* Be4GeTe5 (space group P3m1): HSEsol theoretical Eg (direct) 2.19 eV, D_calc 5.39 g/cm³, energy relative to the most stable decomposition products 42 meV atom⁻¹
* Ru3Co2V2Ta2TiCaSb6 (space group P3m1): PBEsol theoretical Eg (direct) 0.59 eV
* Ti4Be2MgN6 (space group R3m): r²SCAN total magnetic moment per atom 0.00 μ_B/atom
* In3As2P (space group I-4m2): HSE06 theoretical Eg (direct) 0.73 eV [measured: In3As2P (alloy, F-43m): band gap 0.7 eV (0 K, transmission edge and photoluminescence)]
* Ag3Rb12O5 (space group P-3m1): r2SCAN+rVV10 mean atomic volume 26.6 A^3/atom
* Ba2SrAu2Al2O5 (space group P1): r²SCAN formation energy per atom -2.57 eV per atom
* Al2CuKTe4 (space group I-4): r²SCAN electronic contribution to the dielectric constant from r2SCAN 7.49
* CsNdCuTe3 (space group Cmcm), wavelength: 1550, thickness: 10: r2SCAN, from the optical spectrum Drude plasma frequency 1.80 eV
* Y2CS (space group C2/m): HSE06 theoretical band gap 0.00 eV
* LiCuH2 (space group R-3m): r²SCAN elastic shear modulus 22 GPa, Young's modulus (Y) 55 GPa
* PtOsP4 (space group P21/c): r²SCAN total magnetic moment per atom 0.00 μ_B/atom
* CdSb2 (space group I4122), temperature: 600, bands: hse06, doping: 19: Boltzmann transport at a constant relaxation time (r2SCAN's bands fitted to HSE06's, with spin-orbit coupling) thermopower at 600 K for 10¹⁹ cm⁻³ hole doping within the constant scattering time approximation 432 uV/K, hole conductivity effective mass at 600 K and a carrier concentration of 10¹⁹ cm⁻³ 0.46 m_e, complexity factor at 600 K under 10¹⁹ cm⁻³ hole doping 6.3, power factor S²σ at optimal hole doping at 600 K for a relaxation time of 10 fs 61.5 μW/(cm K²), peak thermoelectric power factor (PF) for holes along the most favourable axis at 600 K with a constant relaxation time of 10 fs 68.3 μW/(cm K²), best-to-worst-axis S²σ ratio at 600 K, at the hole concentration that maximizes the best-axis S²σ 1.4